DFT results

Sn3GeS2Se6 in P3m1, -2.4% uniaxial strain along [1-100] | optB88-vdW | calculated band-gap energy 0.00 eV
ZnMgGeSe3S in P1 | r2SCAN | polycrystalline longitudinal sound velocity 4.056 km/s | polycrystalline transverse sound velocity 2.301 km/s | elastic Debye temperature θ_D 263.1 K
ScYC in P2/m, +2.4% uniaxial strain along [010] | PBEsol | DOS within ~0.2 eV of E_F 0.939 states/eV per atom | strain energy 5.018 meV/atom | uniaxial stress (+ tensile, − compressive) 3.173 GPa
LiHTe in Ama2 | PBEsol | atomic volume 22.2 Å^3/atom
Zn4Cd2SOTe4 in C2 | TASK | directionally averaged hole effective mass (harmonic mean) 0.315 m_0
CdZnSr2O2Se2 in Cm, on the lattice of Sr2ZnCdO2Te2 | r2SCAN | calculated band-gap energy 1.91 eV
TiCu2Al in Fm-3m, +3% uniaxial strain along [110], other dimensions held | vdW-DF2 (remark: without LO-TO splitting) | top zone-centre optical mode 246 1/cm
3R-InAgO2, +2.4% uniaxial strain along [1-100], other dimensions held | HSEsol | minimum optical phonon frequency ω_min at the Γ point (imaginary modes negative) 85.51 1/cm
GaB2NAs2 in P3m1, at 3 GPa | r²SCAN+rVV10 | calculated minimum direct band gap 0.296 eV
Au2NaCl3 in I4/mmm | r2SCAN (remark: doubtful) | electron band mass 0.41 m_0
In2PbGeTe2 in Cm, +3% biaxial strain in the (001) plane | HSE06 | calculated band-gap energy 0.00 eV
SnIn2Rh2 in P-3m1, -1.5% biaxial strain in the (0001) plane | LDA | DOS within ~0.2 eV of E_F 0.434 states/eV per atom
HgSbOSe in C2 | LDA | electron band mass 0.27 m_0
PtSrBaCl in P21/m | r2SCAN | formation energy per atom -1.56 eV/atom
Zn4Cd2SeTe5 in P3m1 | HSEsol | calculated band-gap energy 1.08 eV
CsRb2MnO4 in I-4 | HLE17 | max. atomic spin moment m_s 1.770 μB
sphalerite (ZnS), +1% uniaxial strain along [001] | PBEsol+U+D3(BJ)-ATM (remark: without LO-TO splitting) | top zone-centre optical mode 295 1/cm [expt.: unstrained ZnS (F-43m): highest zone-centre phonon = 278 cm⁻¹ (at 16 K, by Raman scattering)]
Rb2AuCl in R-3m | GAM (remark: without LO-TO splitting) | top zone-centre optical mode 114 1/cm
In3GaN2As2 in Cm, +1% biaxial strain in the (010) plane | r2SCAN | atomic volume 20.1 Å^3/atom
Mn2OSe in I-42d | r2SCAN (remark: not the ground state; without LO-TO splitting) | top zone-centre optical mode 437 1/cm
InB3Sb2As2 in Amm2 | RPA@r²SCAN (remark: doubtful: it includes the strain energy of another functional's geometry) | formation energy per atom 0.33 eV/atom
ScAlN2 in R-3m, at 7.5 GPa | GAM | minimum optical phonon frequency ω_min at the Γ point (imaginary modes negative) 199.8 1/cm
Ni3Ag2As in R-3m | mBEEF | DOS within ~0.2 eV of E_F 0.621 states/eV per atom
Ta2InC in R3m | r2SCAN | DOS within ~0.2 eV of E_F 0.383 states/eV per atom | Fermi-surface average of v_F 5.205 10⁵ m/s